First-principles data

TaRbSCl4 in C2, No. 5, (010)-plane biaxial strain: -2% by r²SCAN → volume 28.5 A^3/atom
AgCu5 in Cmmm by HSE → formation enthalpy 0.05 eV per atom
PtRbCsC2 in P3m1, No. 156 by GGA-PBEsol → volume 27.0 A^3/atom
KYSSe in R3m by PBEsol on HSE06 bands + SOC → electron mobility (directional average, 300 K) 30.27 cm² V⁻¹ s⁻¹, mobility of electrons within the basal plane at room temperature 33.47 cm² V⁻¹ s⁻¹, electron mobility parallel to c at room temperature 23.89 cm² V⁻¹ s⁻¹
InNiAu2 in I4/mmm, No. 139 by optB88-vdW → volume 17.0 A^3/atom
Fr2MnI2Cl4 in I4/mmm, -1% biaxial strain in the (001) plane by optB88-vdW+U → magnetic moment 0.34 Bohr magnetons per atom
ScClI2 in C2/m, No. 12 by vdW-DF3-opt1 → formation enthalpy -1.87 eV per atom
orthorhombic perovskite ZrSrO3 in Pnma, No. 62 by GGA-PBEsol → volume 13.7 A^3/atom; vs experiment: volume 13.79 Å³/atom (diffraction)
PdTa in P4/nmm, No. 129, (001)-plane biaxial strain: -3% by LDA (remark: doubtful) → Fermi-surface average of v_F 4.331 10⁵ m/s
ordered In0.5Al0.5N in R3m, No. 160, (10-10)-plane biaxial strain: +1.5% by SevenNet-0 (machine-learned potential) → volume 13.5 A^3/atom
Ti2N in R-3m, No. 166 by HSE → volume 12.3 A^3/atom; vs experiment: Ti2N (I41/amd): volume 12.58 Å³/atom (diffraction)
Cu2HfSc2 in P-3m1, No. 164 by PET-MAD-S 1.6 (machine-learned potential) → formation enthalpy -0.02 eV per atom
ordered Zr1.5Ti0.5NbN3 in C2/m, No. 12 by SevenNet-0 (machine-learned potential) → G_Hill 94.45 GPa, Young's modulus E in the Hill approximation 255.5 GPa, largest normal-mode wavenumber at the simulation cell's Brillouin-zone center 486.8 1/cm, E_mix (ref. ZrNbN2 and ZrTiN2, both P4/mmm) -21.16 meV atom⁻¹, ν_VRH 0.353, polycrystalline longitudinal sound velocity 7.647 km/s
InAgZr2 in Cmmm, No. 65 by MS0 → volume 20.7 A^3/atom
SnZnTe2 in R-3m, No. 166 by BEEF-vdW → volume 29.2 A^3/atom
TaLa3O7 in C222_1, No. 20 by PBEsol0 → computed energy gap 5.99 eV; vs experiment: TaLa3O7 (orthorhombic weberite, Cmcm): band gap 4.6 eV